First-principles data

MgSiH2F8 (P-1) by r2SCAN+rVV10 => computed band gap Eg 8.7 eV
LiCaN (Pnma) by DFT (r2SCAN) => enthalpy of formation -0.8 eV atom⁻¹; vs measured: formation enthalpy -217 kJ/mol (powder, high-temperature oxide melt drop solution calorimetry)